Calculated properties

MgCd3SeTe3 (Cm) was studied in PET-OMAD-S+D3(BJ) (machine-learned potential), where its lowest optical phonon at the zone centre (negative if imaginary) equals 23.17 cm⁻¹.
Within TM, Mg3CdN2O (P4/mmm) is found to have an energy of formation of -1.03 eV/atom.
Within r2SCAN+rVV10, SrMnNiGe2 (C2) is found to have an energy of formation of -0.49 eV/atom.
Within DFT-r2SCAN, Cu4Si (I4/m) (-1% uniaxial strain along [110]) is found to have a volume of 11.5 Å³/atom.
Within r2SCAN+rVV10, LiAgAl2Sn2Se8 (Imm2) is found to have a volume of 23.3 Å³/atom.
When C4H4Cl2HgN2O (P21/c) at ambient pressure is measured, the volume is 13.60 Å³/atom (295 K, diffraction). Within HSE06+D3, C4H4Cl2HgN2O (P21/c) (at 6 GPa) is found to have a volume of 10.9 Å³/atom.
Ag2FeCuP2O8 (P-4) (uniaxial strain ∥ [001]: +3%) was studied in DFT-r2SCAN, where its lattice constant a equals 5.494 Å, its lattice constant c equals 6.270 Å, its density equals 4.607 g/cm³, its mean distance to the nearest neighbour equals 1.725 Å, its shortest distance from Fe to its first shell of neighbours equals 1.966 Å and its longest distance from Fe to its first shell of neighbours equals 1.966 Å.
CuO2F (C2221) ((001) biaxial strain, ε = -3%) was studied in HSE06+D3(BJ) (remark: doubtful), where its calculated band gap equals 0.25 eV.
Within PET-OMAD-S (machine-learned potential), PdAuIn (I4mm) is found to have an elastic constant C11 of 128.3 GPa, an elastic constant C12 of 132.3 GPa, an elastic constant C13 of 132.7 GPa, an elastic constant C33 of 180.6 GPa and an elastic constant C44 of 32.78 GPa.
Within rev-vdW-DF2, NbP6O12 (R-3) (-1.2% biaxial strain in the (0001) plane) is found to have a density of states within about 0.4 eV of the Fermi level of 0.266 states/eV per atom, an energy relative to the unstrained cell of 0.986 meV/atom and a mean in-plane stress, positive in tension of -0.581 GPa.
P (Pm-3m) (at 10 GPa) was studied in HSE06+D3(BJ), where its density of states within about 0.2 eV of the Fermi level equals 0.235 states/eV per atom and its mean Fermi velocity equals 19.20 10⁵ m/s.
Within DFT-PBEsol, SnC (Fm-3m) is found to have an energy of formation of 1.19 eV/atom.
Hf4Ru3Zn (P4/mmm) was studied in DFT-PBEsol, where its lowest optical phonon at the zone centre (negative if imaginary) equals 59.39 cm⁻¹.
Within DFT-r2SCAN, CaPdSi2Ge (I4mm) is found to have a volume of 18.4 Å³/atom.
V4Fe2NiPtSn4 (I-4) was studied in rSCAN, where its calculated band gap equals 0.49 eV.
Within DFT-HSE06, Au7Cu (Fmmm) is found to have a volume of 17.0 Å³/atom.